Simulation summary

| Compound | Symmetry | Theory | Result | lab value |
|---|---|---|---|---|
| RbBiF6 | Fm-3m | G₀W₀@r2SCAN (with r2SCAN's spin-orbit coupling added) | computed smallest direct gap from G0W0 with spin-orbit coupling 8.57 eV; smallest vertical gap minus band gap by single-shot GW including spin-orbit effects 0.00 eV | - |
| Al2Fe3Si3 | P-1 | DFT (PBE) | computed VBM–CBM gap 0.23 eV | band gap 0.18 eV (polycrystal, Arrhenius plot of resistivity) |
| MnFeSi | P-62m | r2SCAN meta-GGA | average volume per atom 12.1 Å³/atom | - |
| BBrO3Pb2 | P321 | r2SCAN+rVV10 | ρ 6.46 g cm⁻³; formation energy with respect to competing phases -4 meV/atom; cohesive energy (E_coh) 5.01 eV atom⁻¹ | - |